| Compound | Symmetry | System | Functional | Remark | Result | experiment |
|---|---|---|---|---|---|---|
| RhPtNiAl3 | P4mm, No. 99 | - | DFT-PBEsol | - | near-Fermi-level density of states (DOS, window half-width ≈ 0.2 eV) 0.361 states/eV per atom; G_VRH 64.48 GPa; VRH-averaged elastic modulus E 174.2 GPa; stiffness matrix element C11 248.0 GPa; stiffness matrix element C12 155.2 GPa; stiffness matrix element C13 181.3 GPa | - |
| 4H-SiC | - | +3% shear deformation between [0001] and [1-100] | RS-DDH | - | calculated band gap 3.1 eV | unstrained SiC (4H, P63mc): band gap 3.2 eV (scanning tunnelling spectroscopy) |
| CdZn3Se3Te | Cm, No. 8 | +3% axial strain in the [001] direction | MACE-MPA-0 (machine-learned potential) | - | softest optical mode frequency at q = 0 (negative if unstable) 31.28 cm⁻¹ | - |
| Ba2AlTaO6 | Fm-3m, No. 225 | - | PET-OMAD-S (machine-learned potential) | - | incompressibility 168 GPa | - |
| AlPbO3 | P-31m | - | MACE-MPA-0 (machine-learned potential) | - | volume per atom 16 Å³ per atom | - |
| spinel Si3N4 | - | +3% equibiaxial strain in (111) | DFT (r2SCAN) | - | calculated minimum direct energy gap 3.236 eV | unstrained Si3N4 (Fd-3m): band gap 5.05 eV |
| MoIrNiZn | I-4m2, No. 119 | keeping the TaIrNiZn lattice | DFT-PBEsol | - | in-plane ρλ product 9.583 10⁻¹⁶ Ω m² | - |
| chalcopyrite MgSnP2 | - | +3.6% axial strain in the [110] direction | r2SCAN+D3(BJ)-ATM | - | volume per atom 25 Å³ per atom | - |
| Rb2SiSe3 | P-1, No. 2 | - | MACE-MPA-0 (machine-learned potential) | doubtful | incompressibility 14 GPa | - |
| YScO4 | Cm, No. 8 | 9 GPa | DFT (r2SCAN) | - | volume per atom 11 Å³ per atom | - |
| SrCu2O4 | Pmna, No. 53 | keeping the CaCu2O4 lattice | DFT (r2SCAN) | - | ⟨d_NN⟩ 1.892 Å; average distance from the Sr site to its 8 nearest neighbors 2.459 Å | - |
| Y2SbAs | P4/mmm, No. 123 | - | DFT (LDA) | - | calculated band gap 0.0 eV | - |
| ScNbO4 | C2/m, No. 12 | - | DFT (r2SCAN) | - | incompressibility 166 GPa | - |
| PbLaO2F | P2_1/m, No. 11 | - | DFT (r2SCAN) | - | ΔE_f -2.9 eV atom⁻¹ | - |
| BaCaLa2Cu | P4/mmm, No. 123 | - | DFT-PBEsol | - | incompressibility 27 GPa | - |
| Co3Cu2Ge | Cmmm, No. 65 | - | MACE-MPA-0 (machine-learned potential) | - | G_VRH 70.02 GPa; VRH-averaged elastic modulus E 185.3 GPa; VRH Poisson's ratio 0.323; polycrystalline longitudinal elastic wave velocity v_l 5.456 km s⁻¹; transverse wave speed c_T in a polycrystalline solid 2.789 km s⁻¹; Θ_D (elastic) 411.2 K | - |